{"compound": "NaLi2AgO2 (sodium lithium silver oxide)", "space_group": "Ibam, No. 72", "method": "HSE06 hybrid DFT", "theoretical lowest direct bandgap [eV]": 3.10}
{"compound": "NaFeGeF7", "space_group": "Imma, No. 74", "method": "r2SCAN meta-GGA", "theoretical lowest direct bandgap [eV]": 1.46}
{"compound": "SrEu2Cl6 (strontium europium chloride)", "space_group": "P-62m, No. 189", "method": "r2SCAN meta-GGA", "theoretical lowest direct bandgap [eV]": 1.09}
{"compound": "BaLaS2Cl", "space_group": "Pnma, No. 62", "method": "HSE06 hybrid DFT", "theoretical lowest direct bandgap [eV]": 2.91}
{"compound": "Ac4O5Te", "space_group": "I-4", "method": "HSE06 hybrid DFT", "theoretical lowest direct bandgap [eV]": 2.90}
{"compound": "FeCl3", "space_group": "Pnnm", "method": "r2SCAN+rVV10", "theoretical lowest direct bandgap [eV]": 1.27}
{"compound": "ThSiO4", "space_group": "I41/a, No. 88", "method": "HSE06 hybrid DFT", "theoretical lowest direct bandgap [eV]": 6.88}
{"compound": "Tl2SrP4O12", "space_group": "I-4, No. 82", "method": "HSE06 hybrid DFT", "theoretical lowest direct bandgap [eV]": 5.96}
{"compound": "β-LiAsSe2", "method": "HSE06 hybrid DFT", "theoretical lowest direct bandgap [eV]": 1.26, "experiment": "band gap = 1.11 eV (powder)"}
{"compound": "LiNdO2 (lithium neodymium oxide)", "space_group": "Pmmn, No. 59", "method": "HSE06 hybrid DFT", "remark": "4f levels left out", "theoretical lowest direct bandgap [eV]": 3.90}
{"compound": "elpasolite Cs2NaLaCl6", "space_group": "Fm-3m", "method": "r2SCAN0", "theoretical lowest direct bandgap [eV]": 7.62, "ρ [g/cm³]": 3.20, "E_compound − E_competing phases [meV per atom]": 14, "experiment": "Cs2NaLaCl6 (elpasolite, Fm-3m): density = 3.26 g/cm³ (single crystal, Ce-doped)"}
{"compound": "HgBrCl", "space_group": "Pnma, No. 62", "method": "HSE06 hybrid DFT", "theoretical lowest direct bandgap [eV]": 3.64}